First-principles data

At the r²SCAN+rVV10 level, RuPdSi (Amm2, No. 38) shows a theoretical band-gap energy of 0.00 eV. At the DFT-PBEsol level, Ni₄TiAs₂ (P4₂/mnm, No. 136) (+3% uniaxial strain along [110], other dimensions held) shows a theoretical band-gap energy of 0.00 eV. At the DFT (LDA) level, InGa5N6 (Cm) (-1.5% biaxial strain in the (001) plane) shows a theoretical band-gap energy of 1.37 eV. At the GW (G0W0 from PBE) level, ordered Mg₀.₅Zn₀.₅O (P4̄m2, No. 115) (-2.4% biaxial strain in the (110) plane) shows a theoretical band-gap energy of 3.57 eV. Measurements on Mg0.5Zn0.5O (alloy) find a band gap of 4.5 eV (film, metastable solid solution). According to DFT-HSE06, SbBP₂ (P3m1, No. 156) has a theoretical band-gap energy of 0.00 eV. At the DFT-PBEsol level, ordered InP₀.₅As₀.₅ (P4̄m2, No. 115) (remark: doubtful: the gap is so narrow that the bands may be crossed or inverted) shows a theoretical band-gap energy of 0.09 eV. According to GW (G0W0 from PBE), cubic perovskite KMgF3 (Pm-3m) (+3.6% biaxial strain in the (001) plane) has a theoretical band-gap energy of 10.71 eV. According to HSE03, Cr₃ZrN₄ (Cmmm, No. 65) (remark: not the ground state) has a theoretical band-gap energy of 0.00 eV. According to DFT-HSE06, Zn2PBr (P3m1) has a theoretical band-gap energy of 0.49 eV. At the DFT-HSE06 level, glaserite-type Cr₂NaK₃O₈ (-3% uniaxial strain along [0001]) shows a theoretical band-gap energy of 4.26 eV. According to DFT-PBEsol, ordered Ge₀.₆₂₅Sn₀.₃₇₅ (P3m1, No. 156) has a theoretical band-gap energy of 0.00 eV. At the DFT-PBE level, HfSiO₄ (Cmmm, No. 65) (-1.2% biaxial strain in the (100) plane) shows a theoretical band-gap energy of 1.78 eV. Experiment gives unstrained HfSiO4 (amorphous) a band gap of 6.0 eV. At the HSE06@PBE level, Mg₂PI (P3m1, No. 156) shows a theoretical band-gap energy of 1.99 eV. According to GW (G0W0 from PBE), ZnSiN₂ (P3m1, No. 156) (+2.4% biaxial strain in the (0001) plane, other dimensions held) has a theoretical band-gap energy of 1.43 eV. At the DFT-PBE level, ZnMgCd₂S₂Se₂ (Fmm2, No. 42) (-2.4% uniaxial strain along [010]) shows a theoretical band-gap energy of 1.31 eV. At the r²SCAN0 level, ordered Cd₀.₂₅Zn₀.₇₅O (R3m, No. 160) shows a theoretical band-gap energy of 2.59 eV. Experimentally, Cd0.25Zn0.75O (alloy, P63mc) has a band gap of 2.46 eV (film, near-band-edge luminescence). According to WC, Ca₃SiS (Pm3̄m, No. 221) (remark: doubtful: the gap is so narrow that the bands may be crossed or inverted) has a theoretical band-gap energy of 0.11 eV. At the DFT-PBEsol level, AgAu (Pm, No. 6) (+2.25% shear strain between [010] and [001]) shows a theoretical band-gap energy of 0.00 eV. At the HSE06@PBE level, AlIn₇P₆As₂ (Pm, No. 6) shows a theoretical band-gap energy of 1.50 eV. At the PBE+D3 level, GaAlIn₂N₄ (Cm, No. 8) (+1% biaxial strain in the (100) plane) shows a theoretical band-gap energy of 0.78 eV. At the DFT-r2SCAN level, SnTiSr₂O₆ (I4/m, No. 87) shows a theoretical band-gap energy of 3.32 eV. According to DFT-HSE06, BiGaO2Te (I4mm) (on the lattice of BiInO2Te) has a theoretical band-gap energy of 0.00 eV. According to DFT-PBEsol, tetrataenite (FeNi) has a theoretical band-gap energy of 0.00 eV. At the DFT-HSE06 level, CoMn₄Li₇O₁₂ (C2, No. 5) (remark: not the ground state) shows a theoretical band-gap energy of 2.28 eV. At the HSEsol level, antiperovskite SnSr₃O shows a theoretical band-gap energy of 0.17 eV. At the DFT-PBE level, Ga3AlO6 (Cm) (at 8 GPa) shows a theoretical band-gap energy of 2.85 eV. Experimentally, Al0.5Ga1.5O3 (alloy, monoclinic beta, C2/m) has a band gap of 5.15 eV (film, XPS energy loss onset). According to DFT (LDA), ordered Ge₀.₅Si₂.₅N₄ (Pm, No. 6) (+2% biaxial strain in the (001) plane) has a theoretical band-gap energy of 3.57 eV. According to revPBE+D3, GaSBr (Pmmn, No. 59) (-1.2% uniaxial strain along [010]) has a theoretical band-gap energy of 1.43 eV. At the DFT-PBEsol level, spinel CdCr2Se4 (Fd-3m) shows a theoretical band-gap energy of 0.29 eV. Experimentally, CdCr2Se4 (Fd-3m) has a band gap of 1.16 eV (20 K). At the B3LYP level, ordered Ge₀.₇₅Si₀.₂₅ (R3m, No. 160) (+3.6% shear strain between [0001] and [11-20]) shows a theoretical band-gap energy of 1.16 eV. According to PBE+D3, wurtzite HgS (-1.2% uniaxial strain along [11-20]) has a theoretical band-gap energy of 0.00 eV. In the lab, unstrained HgS (cinnabar (alpha), P3121) shows a band gap of 2.1 eV (direct). According to DFT-PBE, ordered Cd₀.₈Mg₀.₂Te (Imm2, No. 44) has a theoretical band-gap energy of 0.91 eV.